r2SCAN meta-GGA gives tetragonal Sn [P4$_3$2$_1$2] a density of 6.36 g/cm³, an energy above competing phases of 88 meV/atom and a cohesive energy of 3.17 eV/atom. Experiment gives Sn (white tin, I41/amd) a cohesive energy of 3.13 eV per atom (heat of sublimation). Experiment gives Sn (β (white), I41/amd) a density of 7.31 g/cm³ (293 K).
HSEsol gives orthorhombic Cs$_2$SnAs$_2$ [Ibam] a volume of 38.8 Å³ per atom. Experiment gives Cs2SnAs2 (Ibam) a volume of 39.40 Å³/atom (diffraction).
r2SCAN+rVV10 predicts that RbSbSe2 [P21/c] has a density of 4.62 g/cm³, an energy above competing phases of 22 meV/atom and a cohesive energy of 3.05 eV/atom.
the learned potential PET-OMATPES, at its own relaxed structure and not DFT's gives orthorhombic UO$_2$F [Pnma] a volume in a learned potential, at its own relaxed structure of 12.20 Å³ per atom, a formation energy in a learned potential, at its own relaxed structures of -3.547 eV per atom and an energy above rivals in a learned potential, at its own relaxed structures of 112 meV per atom.